DFT results

Calculations on Li2BC2 [I4/mmm] with PBEsol yield a lowest optical phonon at the zone centre (negative if imaginary) of 228.7 cm⁻¹.
Calculations on Ge2SbInS5 [P3m1] (fixed Ge2SbGaS5 cell) with LDA yield a calculated smallest direct gap of 0.606 eV.
With rSCAN, we obtain for B2 AlPd [Pm-3m] a density of states within about 0.2 eV of the Fermi level of 0.300 states/eV per atom and a mean Fermi velocity of 10.99 10⁵ m/s.
With LDA, we obtain for HfSe2 [P-3m1] (pressurized to 2 GPa) a volume of 22.1 Å³/atom.
Measurements on unstrained Os2RbO6 (Fd-3m) find a band gap of 0 eV (a metal, no gap). With PBE, we obtain for Os2RbO6 [Fd-3m] (-3% uniaxial deformation along [001]) a calculated band gap of 0.00 eV.
Calculations on SnGeSe2 [Cm] with rev-vdW-DF2 yield a density of 5.707 g/cm³, a mean distance to the nearest neighbour of 2.654 Å, a lattice constant a of 8.842 Å, a lattice constant b of 8.101 Å, a lattice constant c of 12.16 Å and a β of the conventional cell of 111.1 °.
Calculations on TiZrPb2O6 [P4/mmm] with revPBE yield a hole mass (harmonic mean over directions) of 0.453 m_e.
When RhGe (Pnma) is measured, the formation enthalpy is -113.8 kJ/mol (direct synthesis calorimetry). Calculations on RhGe [Pm-3m] with PBEsol (remark: doubtful: it includes the strain energy of another functional's geometry) yield an energy of formation of -0.33 eV/atom.
With MACE-MPA-0 (machine-learned potential), we obtain for HgCdSe2 [R3m] a volume of 30.7 Å³/atom.
Measurements on unstrained InSb (sphalerite, F-43m) find a band gap of 0.17 eV (300 K, direct). Calculations on InSb-I (-2% (111) biaxial strain) with PBE+D4 yield a calculated band gap of 0.00 eV.
With PW91+SOC, we obtain for PtAg [P4/mmm] a density of states within about 0.2 eV of the Fermi level of 0.636 states/eV per atom.
With optB88-vdW, we obtain for GeSb2SeTe3 [R3m] (remark: doubtful: it includes the strain energy of another functional's geometry) an energy of formation of -0.15 eV/atom.
Calculations on Pt5AlP [P4/mmm] (on the lattice of Pt5InP) with PBE yield a density of states within about 0.2 eV of the Fermi level of 0.181 states/eV per atom.
With GFN1-xTB (tight binding), we obtain for Si2GeN4 [P2_1/m] a hole mass (harmonic mean over directions) of 2.090 m_e.
Calculations on Mo4SSe7 [Cm] (+1.6% uniaxial deformation along [010]) with PBE+D3(BJ) yield a longest distance from S to its first shell of neighbours of 2.418 Å and a mean transverse strain of -0.306 %.
Calculations on Sn2Ni2CuAg3 [Pm] (+1% uniaxial deformation along [001]) with r2SCAN yield a longest distance from Cu to its first shell of neighbours of 2.917 Å and a mean transverse strain of -0.384 %.
With GW (G₀W₀@PBE), we obtain for LiNaC2 [Imm2] (+3% (010) biaxial strain) a calculated smallest direct gap of 5.696 eV.
With PBE+D3(BJ), we obtain for MgGePBi [R3m] (-1.6% uniaxial strain along [1-100]) (remark: doubtful) a density of states within about 0.2 eV of the Fermi level of 0.352 states/eV per atom.
With PBE, we obtain for TiZrBa2O6 [Amm2] (-3% (001) biaxial strain) a calculated smallest direct gap of 3.038 eV.
With MACE-MPA-0 (machine-learned potential), we obtain for SbGaAs2 [R3m] a lowest optical phonon at the zone centre (negative if imaginary) of 15.56 cm⁻¹.
With PBE+D3, we obtain for BiInSe [P3m1] a density of states within about 0.4 eV of the Fermi level of 0.540 states/eV per atom.
With MACE-MPA-0 (machine-learned potential), we obtain for Al2ScN3 [P6_3mc] (shear strain of +1.12% between the [1-100] and [11-20] directions) an energy relative to the unstrained cell of 0.431 meV/atom and a shear stress of 1.033 GPa.
With PBE, we obtain for ZnMg4O5 [I4/m] a volume of 9.7 Å³/atom.
Calculations on Hg4PbSe5 [Imm2] with LDA yield a hole mass (harmonic mean over directions) of 1.878 m_e.